According to PBE, Y₂Mo₄O₁₅ [P2₁/c, #14] has a volume per atom of 16.7 Å³ per atom. When it is measured, the volume is 15.79 Å³/atom (293 K, diffraction).

At the revPBE level, tetragonal barium titanate [P4mm, #99] shows a volume per atom of 13.8 Å³ per atom. In the lab, it shows a volume of 12.86 Å³/atom (diffraction).

According to BLYP, FeB-type thorium monosilicide has a volume per atom of 25.9 Å³ per atom. In the lab, ThSi (Pnma) shows a volume of 24.08 Å³/atom (diffraction).

At the optB86b-vdW level, Heusler Ru₂TiSn shows a volume per atom of 15.3 Å³ per atom.

At the r2SCAN0 level, CsPbI₂Br [Pnma, #62] shows a volume per atom of 45.6 Å³ per atom. As measured, CsPbI2Br (P21/m) has a volume of 48.16 Å³/atom (295 K, diffraction).

At the r2SCAN0 level, red bronze KMo3O9 [C2/m] shows a volume per atom of 13.6 Å³ per atom. As measured, KMo3O9 (C2/m) has a volume of 13.59 Å³/atom (diffraction).

According to revTPSS, HoIr [Pm-3m, #221] has a volume per atom of 19.1 Å³ per atom. Experimentally, it has a volume of 19.36 Å³/atom (diffraction).

According to PBEsol, rhombohedral TiF3 [R-3c] has a volume per atom of 14.8 Å³ per atom. Measurements on it find a volume of 14.53 Å³/atom (diffraction).

According to vdW-DF-cx, B2 IrAl has a volume per atom of 13.4 Å³ per atom.

According to rev-vdW-DF2, titanium dibromide [P-3m1, #164] has a volume per atom of 24.4 Å³ per atom.

At the RPBE level, B3 beryllium telluride shows a volume per atom of 23.4 Å³ per atom.

At the LDA level, calcium silicon nitride [Pbca, #61] shows a volume per atom of 11.7 Å³ per atom. Experimentally, it has a volume of 12.11 Å³/atom (150 K, diffraction).

At the vdW-DF2 level, Tl₃AsS₄ [Pnma, #62] shows a volume per atom of 32.0 Å³ per atom. Experimentally, it has a volume of 27.39 Å³/atom (diffraction).

At the MS2 level, C1b MnPtSn shows a volume per atom of 19.7 Å³ per atom. Measurements on it find a volume of 20.47 Å³/atom (diffraction).

According to HSE06+D3, beryllium silicate [R-3, #148] has a volume per atom of 8.6 Å³ per atom. As measured, it has a volume of 8.85 Å³/atom (diffraction).

According to optB88-vdW, HoAu3 [Pmmn] has a volume per atom of 19.9 Å³ per atom. In the lab, it shows a volume of 19.13 Å³/atom (diffraction).